DFT results

formula, space group, case, experiment, functional, remark, result
CrIr3, Pm-3m, "(1 1 1)-oriented surface, film thickness 6.5 Å", -, HISS, doubtful, spin polarisation of the electronic states near the Fermi level 23.96 %
wurtzite ZnTe, P63mc, "Ag substituting for Zn, 1 in 18", "ZnTe (P63mc): band gap 2.3 eV (nanostructure, micro-photoluminescence of single nanowires at room temperature)", DFT-HSE06, -, computed widest DOS gap near the Fermi level E_F 2.007 eV; computed E_LUMO − E_HOMO 0.000 eV
La2Sb, P4/nmm, "(101) surface, 12.3 Å film", -, DFT (LDA), -, WF 2.71 eV
stannite-type Cu2HgSnTe4, -, "P incorporated on the Hg sublattice, 1 of 4 replaced", -, DFT-HSE06, doubtful: it includes the strain energy of another functional's geometry, substitutional energy 2.61 eV
CrGe (chromium monogermanide), -, "(10-10) surface slab, thickness ≈ 12 Å", -, DFT (LDA), -, density of states N(E) averaged over approximately E_F ± 0.2 eV 0.986 states/eV per atom
Sr2Ir4InSb3, P-4m2, "neutral Ir vacancy defect (site 3 of 3), 40-atom simulation cell, with respect to the elemental phases", -, r2SCAN-L, doubtful: it includes the strain energy of another functional's geometry, formation enthalpy 0.39 eV
Ba2YAg3Bi4, P-4m2, "neutral antisite Y on the Ba sublattice, 30-site supercell", -, DFT-r2SCAN, -, average nearest-neighbor outward relaxation at the defect site -0.026 Å; maximum host-atom displacement Δr_max 0.129 Å
RuBiO4, P21/c, "(001) surface, 7.3 Å film", -, DFT-PBEsol, -, surface energy σ 0.65 J/m2
Mo2S3Te, -, nanosheet, -, HISS, doubtful, electron affinity (EA) 4.76 eV
ScPdAg, I4mm, "Co incorporated on the Pd sublattice, 1 of 9 replaced", -, BEEF-vdW, doubtful: it includes the strain energy of another functional's geometry, substitutional energy 1.67 eV
SrPd4Bi2, P42/mnm, -, -, PET-OMat-S (machine-learned potential), -, elastic constant C44 29.35 GPa; isotropic Poisson ratio (VRH) 0.376; longitudinal wave speed c_L in a polycrystal 3.332 km/s; S-wave velocity of the polycrystalline material 1.486 km/s; Debye temperature from elastic constants 178.3 K
MgAl2O4, Cmcm, "Na substituting for Mg, 1 in 6", -, DFT-PBEsol, "doubtful: the moment doesn't fit the electron count, so bands are partly filled on this k-mesh", computed widest DOS gap near the Fermi level E_F 4.899 eV; computed E_LUMO − E_HOMO 0.000 eV
PdIn2, Fm-3m, "(1 1 1)-oriented surface, film thickness 18.3 Å", -, HISS, -, WF 4.07 eV
ScZr3Rh12, P4/mmm, -, -, r2SCAN+D3(BJ), -, density of states N(E) averaged over approximately E_F ± 0.4 eV 0.832 states/eV per atom
Cs2CuAuCl6, I4/mmm, "O incorporated on the Cl sublattice (next to 1 Au), 1 of 18 replaced", -, DFT-r2SCAN, -, ⟨d_NN⟩ at the dopant site 1.834 Å; relative change in volume per atom 1.005 %
InNbO3, R-3, "nanosheet, layer number N = 1", -, GW (G0W0@r2SCAN), -, computed bandgap 4.84 eV